Simulation summary

We ran r2SCAN on PdNiGeSi (space group Pmc21, #26) and found that its density of states within about 0.4 eV of the Fermi energy is 0.269 states/eV per atom.

We ran PBE+D3(BJ) on SrAu5 (space group P6/mmm) and found that its density of states within about 0.4 eV of the Fermi energy is 0.350 states/eV per atom.

When AlB2-type YB2 (under -1% of biaxial strain in the (0001) plane) is calculated with TPSS, the density of states within about 0.4 eV of the Fermi energy is 0.356 states/eV per atom.

We ran PBE on a neutral Sb monovacancy in GeSb2Te4 (space group R-3m, #166) (28-atom cell) (remark: doubtful: the average over energy may be far from the value at the Fermi level itself, and can even change the other way) and found that its density of states within about 0.4 eV of the Fermi energy is 0.502 states/eV per atom.

When AuCu2AsSe3S (space group Cm, #8) is calculated with PBE, the density of states within about 0.4 eV of the Fermi energy is 0.536 states/eV per atom and the excess enthalpy over a mechanical mixture of P-42m AuCu2AsS4 and P-42m AuCu2AsSe4 is 1.120 meV per atom.

We ran vdW-DF-C09 on hcp Ag and found that its density of states within about 0.4 eV of the Fermi energy is 0.282 states/eV per atom.

When Ta2VC3 (space group I4/mmm) is calculated with PBE, the density of states within about 0.4 eV of the Fermi energy is 0.433 states/eV per atom, the Voigt–Reuss–Hill shear modulus is 209.9 GPa, the E_VRH is 513.2 GPa, the C11 is 607.8 GPa, the C12 is 233.2 GPa and the C13 is 116.3 GPa.

We ran PBEsol on Co substituting for Fe in CrFeB4 (space group P-6m2, #187) (1 in 4) and found that its density of states within about 0.4 eV of the Fermi energy is 0.471 states/eV per atom.

We ran PBE on Zr3TaAl2C2 (space group P3m1, #156) and found that its density of states within about 0.4 eV of the Fermi energy is 0.365 states/eV per atom.

We ran optB88-vdW on As substituting for S in 1T-LiTiS2 (space group P-3m1, #164) (5.56% As) and found that its density of states within about 0.4 eV of the Fermi energy is 0.445 states/eV per atom.

We ran r2SCAN on Mo3CrN4 (space group P-3m1, #164) (remark: doubtful) and found that its density of states within about 0.4 eV of the Fermi energy is 0.485 states/eV per atom.

When PtNiSi2 (space group Pmn21) is calculated with PBE, the density of states within about 0.4 eV of the Fermi energy is 0.298 states/eV per atom.

When a neutral Al interstitial in MgCu2-type SrAl2 (space group Fd-3m) (24-atom cell) is calculated with BLYP, the density of states within about 0.4 eV of the Fermi energy is 0.432 states/eV per atom.

When a neutral Ta-on-Si antisite (next to 3 Nb, 9 Si and 2 Ta) in Ta2NbSi6 (space group C222, #21) (36-atom cell) is calculated with PBEsol, the density of states within about 0.4 eV of the Fermi energy is 0.334 states/eV per atom.

When a neutral Ta monovacancy in anti-CdI2-type Ta2C (under -1.5% of biaxial strain in the (0001) plane, 27-atom cell) is calculated with PBE, the density of states within about 0.4 eV of the Fermi energy is 0.378 states/eV per atom.

We ran r2SCAN on Sc substituting for Cr in rutile CrO2 (space group P42/mnm, #136) (1 in 8) and found that its density of states within about 0.4 eV of the Fermi energy is 0.307 states/eV per atom, its spin polarization near E_F is 99.96 %, its cell spin magnetic moment is 13 μ_B and its largest single-site spin moment (m_max) is 2.278 μ_B.

When a neutral Y monovacancy in B2 YRh (space group Pm-3m, #221) (32-atom cell) is calculated with r2SCAN, the density of states within about 0.4 eV of the Fermi energy is 0.423 states/eV per atom.

When Pt4AlTlP3I3 (space group P3m1, #156) is calculated with PW91, the density of states within about 0.4 eV of the Fermi energy is 0.433 states/eV per atom.

We ran PBE on Nb3W3C5 (space group Cm, #8) and found that its density of states within about 0.4 eV of the Fermi energy is 0.410 states/eV per atom.

We ran PBEsol on CsCl-type YCu and found that its density of states within about 0.4 eV of the Fermi energy is 0.718 states/eV per atom, its Voigt–Reuss–Hill shear modulus is 37.01 GPa, its E_VRH is 95.92 GPa, its C11 is 121.8 GPa, its C12 is 56.48 GPa and its C44 is 40.21 GPa. In experiments on YCu (Pm-3m), the C11 is 116 GPa, the C12 is 48.4 GPa (300 K, experiment quoted from Morris et al. 2004) and the C44 is 32.3 GPa (300 K, experiment quoted from Morris et al. 2004).

We ran PBE on C substituting for N in Ga2NAs (space group R3m) (1 in 7) and found that its density of states within about 0.4 eV of the Fermi energy is 0.125 states/eV per atom.

We ran LDA on a neutral H interstitial in rock-salt LaSb (space group Fm-3m) (32-atom cell) and found that its density of states within about 0.4 eV of the Fermi energy is 0.212 states/eV per atom.

We ran vdW-DF2 on WNbSe2Te2 (space group P3m1, #156) and found that its density of states within about 0.4 eV of the Fermi energy is 0.464 states/eV per atom.

When Ag3LiCd2 (space group P-3m1, #164) is calculated with PBE+D3(BJ), the density of states within about 0.4 eV of the Fermi energy is 0.282 states/eV per atom.

We ran r2SCAN on IrCo3 (space group P-6m2, #187) and found that its density of states within about 0.4 eV of the Fermi energy is 0.832 states/eV per atom, its spin polarization near E_F is -47.19 % and its largest single-site spin moment (m_max) is 1.991 μ_B.

We ran vdW-DF-C09 on C substituting for N (site 4 of 5) in Hf2ZrTi2N5 (space group Imm2, #44) (20% C) and found that its density of states within about 0.4 eV of the Fermi energy is 0.343 states/eV per atom.

When Si substituting for As in In2PAs (space group R-3m, #166) (14.3% Si) is calculated with LDA, the density of states within about 0.4 eV of the Fermi energy is 0.482 states/eV per atom.

When Si5C3Ge2 (space group Cm, #8) is calculated with LDA, the density of states within about 0.4 eV of the Fermi energy is 0.134 states/eV per atom.

When HfTiSi4 (space group C2/m) is calculated with r2SCAN, the density of states within about 0.4 eV of the Fermi energy is 0.247 states/eV per atom.

When Hf3TiSi2Ge2 (space group Fmmm, #69) is calculated with PBEsol, the density of states within about 0.4 eV of the Fermi energy is 0.532 states/eV per atom.

We ran PBEsol on a neutral B interstitial defect in Hf3ZrCN3 (space group Pmm2, #25) (32-atom cell) and found that its density of states within about 0.4 eV of the Fermi energy is 0.229 states/eV per atom.

When Hf3TiN4 (space group Cmmm, #65) is calculated with r2SCAN, the density of states within about 0.4 eV of the Fermi energy is 0.354 states/eV per atom.